Within GGA-PBEsol, ordered InTe0.5S0.5 (R-3m, No. 166) (2 GPa) is found to have a volume per atom of 24 Å3/atom.
Sn2In2CuAg3 (Pm, No. 6) (+0.8% equibiaxial strain in (100)) was studied in PET-OMat-S (machine-learned potential), where its volume per atom equals 22 Å3/atom.
AlYO3 (I4/mcm, No. 140) was studied in MACE-MPA-0 (machine-learned potential), where its volume per atom equals 10 Å3/atom. When AlYO3 (P63/mmc) is measured, the volume is 12.34 Å³/atom (diffraction).
B2 RhAl (Pm-3m) was studied in r²SCAN, where its volume per atom equals 13 Å3/atom.
TaZr3Si8 (C222, No. 21) was studied in r²SCAN, where its volume per atom equals 16 Å3/atom.
Within r²SCAN, Zr2HfGeO8 (Amm2, No. 38) is found to have a volume per atom of 11 Å3/atom.
AlGaIn6N8 (P3m1, No. 156) (-1.5% equibiaxial strain in (0001)) was studied in DFT-LDA, where its volume per atom equals 14 Å3/atom.
Within GGA-PBEsol, NiPtRu2 (P4mm, No. 99) (+1.2% equibiaxial strain in (001)) is found to have a volume per atom of 13 Å3/atom.
Within GGA-PBE, LiFePO4 (Pnma) (+1.6% biaxial strain in the (100) plane) (remark: not the ground state) is found to have a volume per atom of 11 Å3/atom. Experiment gives unstrained LiFePO4 (Pnma) a volume of 10.41 Å³/atom (diffraction).
Within GGA-PBEsol, V2GaAlSe8 (C2, No. 5) (-1.5% equibiaxial strain in (001)) is found to have a volume per atom of 25 Å3/atom.
ScAg2In (Fm-3m) was studied in GGA-PBEsol, where its volume per atom equals 19 Å3/atom. Experiment gives it a volume of 18.97 Å³/atom (diffraction).
Within DFT-LDA, L10 NiFe (P4/mmm) (started as Cmmm) is found to have a volume per atom of 10 Å3/atom. Measurements on NiFe (P4/mmm) find a volume of 11.49 Å³/atom (diffraction).
Within MACE-MPA-0 (machine-learned potential), PtCoB (Ima2, No. 46) is found to have a volume per atom of 11 Å3/atom.
Within r²SCAN, CoRu7 (P4/mmm, No. 123) is found to have a volume per atom of 13 Å3/atom.
Within DFT-LDA, SiGe5 (I-4m2, No. 119) is found to have a volume per atom of 21 Å3/atom.
Within GGA-PBEsol, KFeZr2O6 (P4/mmm) is found to have a volume per atom of 13 Å3/atom.